1. SnSi3C2Ge2 (space group P3m1, #156): PBEsol lattice constant a 3.594 Å, lattice constant c 12.05 Å
2. Hf2ZrSe6 (space group P-3m1, #164), iodine dopant on a selenium site (site 1 of 3), 1 in 24: PBE+D3(BJ) lattice constant a 3.730 Å, lattice constant c 18.35 Å, mean distance from the doped site to its 3 nearest neighbours 2.941 Å, change in volume per atom 0.918 %
3. MnCoPtNi, (110) film, about 8 Å thick (on the ordered crystal's own axes), with Fe for the outermost Mn: AM05 net moment 1.46 μB/atom
4. Si4Ge3Sn (space group P3m1, #156), lead dopant on a tin site, 1 in 4: WC density of states within about 0.4 eV of the Fermi level 0.094 states/eV per atom
5. Ga2SeS, sheet: LDA (remark: doubtful) ionization energy 6.10 eV
6. Ti2WSi6 (space group C222, #21): PBEsol density of states within about 0.2 eV of the Fermi level 0.278 states/eV per atom
7. CoAg (space group R-3m, #166): r2SCAN density of states within about 0.2 eV of the Fermi level 0.530 states/eV per atom, mean Fermi velocity 5.419 10⁵ m/s, spin polarisation near the Fermi level -51.71 %, largest spin moment on one atom 2.010 μB
8. Mo2S3Se (space group P-3m1, #164), bismuth dopant on a selenium site, 1 in 6: PBE+D3(BJ) substitution energy 2.00 eV
9. Ti2VCN2 (space group P3m1, #156): PBEsol lowest optical phonon at the zone centre (negative if imaginary) 178.7 cm⁻¹
10. Rh2CdSn (space group Fm-3m), neutral Cd vacancy, 32-atom cell, from the pure elements: WC (remark: doubtful: it includes the strain energy of another functional's geometry) defect formation energy 1.17 eV
11. MgFeB4 (space group P6/mmm), Li substituting for Mg, 1 in 4: PBE substitution energy -0.14 eV
12. SnGeSi4 (space group P3m1, #156): r2SCAN energy of formation 0.10 eV/atom
13. orthorhombic bismuth selenide (space group Pnma, #62), sheet, 2 layers: HSE06@PBE calculated band gap 1.49 eV; vs experiment: Bi2Se3 (tetradymite-type, 6 quintuple layers, R-3m): optical gap = 0.5 eV (few layers, film, 6 layers, optical absorption)
14. WMoN2 (space group P3m1, #156), neutral molybdenum vacancy, 36-atom cell: r2SCAN mean outward shift of the defect site's first shell of neighbours 0.062 Å, largest shift of a host atom 0.297 Å
15. 3R-MoS2 (space group R3m), sheet, 2 layers: r²SCAN+rVV10 (remark: doubtful) ionization energy 5.63 eV; vs experiment: MoS2 (2H monolayer, P63/mmc): ionisation energy = 6.02 eV (monolayer, UPS)
16. zinc-blende InSb (space group F-43m), neutral Sb vacancy, 32-atom cell, In-rich: optB88-vdW (remark: doubtful: it includes the strain energy of another functional's geometry) defect formation energy 1.89 eV
17. silver iodide (space group I-4m2, #119), neutral interstitial lithium atom, under +3% of biaxial strain in the (001) plane, 32-atom cell: HSE06 calculated widest gap near the Fermi level 1.777 eV, calculated gap between filled and empty levels 0.000 eV; vs experiment: undoped AgI (phase not stated): band gap = 2.8 eV (direct)
18. CuAl2SiN4 (space group P-6m2, #187): PBEsol density of states within about 0.4 eV of the Fermi level 0.175 states/eV per atom
19. fcc nickel(001) slab, 8.8 Å film: vdW-DF-cx density of states within about 0.2 eV of the Fermi level 1.777 states/eV per atom, spin polarisation near the Fermi level -79.99 %, largest spin moment on one atom 0.728 μB
20. PtNiSi (space group P3m1), (11-20) surface, 3.9 Å film: r²SCAN+rVV10 density of states within about 0.2 eV of the Fermi level 0.559 states/eV per atom
21. half-Heusler YAuSn, neutral tin on the gold site, 24-atom cell, from the pure elements: WC (remark: doubtful: it includes the strain energy of another functional's geometry) defect formation energy 2.74 eV
22. Co3NiSi8 (space group I4/mmm, #139), neutral interstitial oxygen atom, 24-atom cell, from the pure elements: r2SCAN (remark: doubtful: it includes the strain energy of another functional's geometry) defect formation energy -0.99 eV
23. B2 nickel monoaluminide(110) slab (space group Pm-3m, #221), 6.1 Å film: PBE work function 4.56 eV; vs experiment: work function = 4.81 eV (CsCl structure (B2), (110) face, photoemission low-energy cutoff)
24. spinel cadmium gallate (space group Fd-3m, #227), neutral cadmium vacancy, 28-atom cell: PBE+D3(BJ) net spin moment of the cell 2 μB, largest spin moment on one atom 0.276 μB